Computed values

Li₂Zn₂PAs in R3m, #160, (112̄0) surface plane, 4.1 Å thick film | HSE06 hybrid DFT | calculated E_gap: 2.27 eV
Al₃As₂Bi in I4̄m2, #119 | HSEsol | calculated E_gap: 1.22 eV
GeCr₂SiSe₆ in R3, #146, freestanding sheet, number of layers: 2 | rVV10 | calculated E_gap: 0.76 eV
clinopyroxene MgGeO3 in C2/c | PBE+D3(BJ) | calculated E_gap: 2.46 eV [experiment: MgGeO3 (Pbca): optical gap 5.68 eV (polycrystal, 295 K, diffuse reflectance)]